Computed values

When CdZn4S3Te2 (space group Imm2) is calculated with PET-OMAD-S (machine-learned potential), the bulk modulus is 60 GPa. When Cu3Pt2Co (space group Pmmm) is calculated with LDA (remark: doubtful), the E_MCA (positive: easy axis, negative: easy plane) is 0.029 meV atom⁻¹ and the magnetocrystalline anisotropy energy per unit volume (positive values favor an easy axis) is 0.377 MJ/m³. We ran revM06 on RhThSb (space group F-43m) and found that its calculated bandgap is 2.3 eV. When Co3Cr2 (space group I4/mmm) is calculated with SevenNet-l3i5 (machine-learned potential), the lowest zone-center optical phonon frequency (negative if imaginary) is 131.0 cm^-1. When Ni2PtCoSi5 (space group P3m1) is calculated with LDA, the density of electronic states g(E) within roughly 0.2 eV on either side of the Fermi level is 0.386 states/eV per atom. When CoFeSi (space group P3m1) (+2% biaxial strain in the (11-20) plane, other dimensions held) is calculated with r²SCAN, the calculated bandgap is 0.0 eV. When IrRbS2 (space group P-3m1) is calculated with r2SCAN+D3(BJ), the calculated direct gap E_g,dir is 1.708 eV. When Cu2NbVO6 (space group R3) (-1.5% uniaxial strain along [0001]) is calculated with rev-vdW-DF2 (remark: doubtful), the directionally averaged hole effective mass (harmonic mean) is 2.945 m₀. We ran SG4 on Pd4Ni2Ge3 (space group Amm2) (-2% biaxial strain in the (001) plane) and found that its density of electronic states g(E) within roughly 0.2 eV on either side of the Fermi level is 0.322 states/eV per atom. We ran GGA-PBEsol on silver tetraiodozincate (space group Aem2) (remark: doubtful) and found that its directionally averaged hole effective mass (harmonic mean) is 0.800 m₀. When SrSnO3 (space group Imma) (+2.4% uniaxial strain along [010]) is calculated with r²SCAN, the mean atomic volume is 14 A^3/atom. Experiment gives unstrained SrSnO3 (Pnma) a volume of 13.13 Å³/atom (diffraction). When Al6Cu2NiPt (space group P3m1) is calculated with GAM, the density of electronic states g(E) within roughly 0.2 eV on either side of the Fermi level is 0.219 states/eV per atom.